Simulation summary

Formula  Space group  Case  Functional  Remark  Result  measured
21R-silicon carbide  -  N_C (site 7 of 7), 14.3% N doping  DFT-PBEsol  -  a-axis length 3.075 angstrom; lattice parameter c 52.35 angstrom; mean distance between the dopant and its 4 nearest neighbours 1.870 angstrom; volume change per atom -1.390 %  -
monoclinic Nb6C5  C2/m  -  DFT-PBEsol  -  a-axis length 5.442 angstrom; length of lattice vector b 9.404 angstrom; lattice parameter c 5.429 angstrom; density ρ 7.836 g/cc; mean distance to the closest neighbouring atom 2.132 angstrom; β (conventional cell) 109.6 degrees  a = 5.447, b = 9.435, c = 5.447 Å (diffraction, on the paper's own axes)
LiAsSe2  Cc  -  DFT-PBEsol  -  a-axis length 12.23 angstrom; length of lattice vector b 5.384 angstrom; lattice parameter c 5.476 angstrom; density ρ 4.812 g/cc; mean distance to the closest neighbouring atom 2.470 angstrom; β (conventional cell) 113.4 degrees  -
CsOs2O6  I41/amd  Ba_Cs, site fraction 1/4  DFT-PBEsol  -  a-axis length 7.164 angstrom; lattice parameter c 10.13 angstrom; mean distance between the dopant and its 6 nearest neighbours 2.945 angstrom; volume change per atom -1.273 %  -
LuHf2Zr  P-6m2  -  DFT-PBEsol  -  a-axis length 3.220 angstrom; lattice parameter c 10.19 angstrom; density ρ 11.31 g/cc; mean distance to the closest neighbouring atom 3.126 angstrom; average distance between Lu and its 12 nearest neighbours 3.214 angstrom  -
Ta2C (tantalum hemicarbide)  -  slab cut parallel to the (10-10) plane, thickness: approx. 8 Å  DFT-PBEsol  -  a-axis length 3.097 angstrom; length of lattice vector b 4.925 angstrom; mean distance to the closest neighbouring atom 2.137 angstrom; distance between the outermost atomic planes 6.700 angstrom  -
tetragonal calcium titanate perovskite  -  -  DFT (r2SCAN)  -  a-axis length 5.372 angstrom; lattice parameter c 7.794 angstrom; density ρ 4.014 g/cc; mean distance to the closest neighbouring atom 2.046 angstrom; average distance between Ca and its 8 nearest neighbours 2.560 angstrom  a = 5.498, c = 7.783 Å (tetragonal I4/mcm, high-temperature phase, above 1498 K transition); CaTiO3 (Pnma): density 4.1 g/cm³ (293 K)
rock salt titanium nitride  Fm-3m  -  DFT (LDA)  -  a-axis length 4.172 angstrom; density ρ 5.662 g/cc; mean distance to the closest neighbouring atom 2.086 angstrom; average distance between Ti and its 6 nearest neighbours 2.086 angstrom  a = 4.25 Å (B1), density 5.39 g/cm³ (cubic, 298 K, from lattice constants)
Mo2SeS3  Cm  -  PBE+D3(BJ)  -  a-axis length 11.02 angstrom; length of lattice vector b 6.363 angstrom; lattice parameter c 7.100 angstrom; density ρ 5.690 g/cc; mean distance to the closest neighbouring atom 2.420 angstrom; β (conventional cell) 120.6 degrees  -
HfRu2IrO8  Immm  -  DFT-PBEsol  -  a-axis length 6.191 angstrom; length of lattice vector b 6.476 angstrom; lattice parameter c 6.552 angstrom  -
InGa2P3  Cm  -3.6% biaxial epitaxial strain on (11-20), i.e. {110} referred to the cubic parent cell  DFT-PBE  -  a-axis length 6.677 angstrom; length of lattice vector b 4.097 angstrom; lattice parameter c 9.479 angstrom  -
NiSbS  P213  -  DFT (r2SCAN)  -  a-axis length 5.929 angstrom  a = 5.91 Å (ullmannite, X-ray diffraction)
GeSb2Se2Te2  R3m  -  rev-vdW-DF2  -  a-axis length 4.147 angstrom; lattice parameter c 40.12 angstrom  -
Mg2HgZnO4  Pmmm  Sb_Mg (site 1 of 2), 25% Sb-doped, under +1% (100) epitaxial strain  DFT-PBEsol  -  a-axis length 4.666 angstrom; length of lattice vector b 4.504 angstrom; lattice parameter c 4.522 angstrom; mean distance between the dopant and its 6 nearest neighbours 2.383 angstrom; volume change per atom 5.525 %  -
Sn3S2Se4  -  2D slab  DFT-PBEsol  -  a-axis length 6.496 angstrom; mean distance to the closest neighbouring atom 2.637 angstrom; distance between the outermost atomic planes 3.206 angstrom; average distance between Se and its 3 nearest neighbours 2.698 angstrom  -
In2GaPAs2  P3m1  -  DFT-PBE  -  a-axis length 4.219 angstrom; lattice parameter c 10.35 angstrom; density ρ 4.996 g/cc; mean distance to the closest neighbouring atom 2.529 angstrom; minimum interatomic distance 2.390 angstrom  -
Al6InGeP6As2  P1  intermediate defect pair  DFT-PBE  -  a-axis length 7.998 angstrom; length of lattice vector b 8.003 angstrom; lattice parameter c 11.88 angstrom; shortest Ge–Ge distance 5.545 angstrom  -
MgGeN2 (magnesium germanium nitride)  R-3m  O_N, site fraction 1/14  DFT-PBEsol  -  a-axis length 2.985 angstrom; lattice parameter c 14.99 angstrom; mean distance between the dopant and its 6 nearest neighbours 2.173 angstrom; volume change per atom 1.923 %  -
InAlN2  P3m1  -  DFT-PBE  -  a-axis length 3.337 angstrom; lattice parameter c 5.507 angstrom  -
GaAlN2  P3m1  Sn_Ga (site 2 of 2), site fraction 1/8  DFT-PBEsol  -  a-axis length 3.173 angstrom; lattice parameter c 10.33 angstrom; mean distance between the dopant and its 4 nearest neighbours 2.101 angstrom; volume change per atom 2.946 %  -
TaMoN2  P63/mmc  C substituting for N, 1 in 16  DFT-PBE  doubtful: the cells may differ in a second way, such as a distortion that only some of them made, so their differences needn't come from the stated change  a-axis length 2.915 angstrom; lattice parameter c 11.48 angstrom; mean distance between the dopant and its 6 nearest neighbours 2.179 angstrom; volume change per atom 0.474 %  -
rutile SnO2  P42/mnm  under -0.8% of biaxial strain in the (001) plane  DFT-PBEsol  -  a-axis length 4.735 angstrom; lattice parameter c 3.235 angstrom  unstrained SnO2 (rutile, P42/mnm): a = 4.737, c = 3.186 Å (low temperature)
TiNbCo4  F-43m  Sn_Nb, site fraction 1/4  DFT-PBEsol  -  a-axis length 6.610 angstrom; mean distance between the dopant and its 16 nearest neighbours 2.802 angstrom; volume change per atom 0.918 %  -
InAg3O2  R-3m  -  DFT-PBE  -  a-axis length 6.493 angstrom; lattice parameter c 9.892 angstrom  -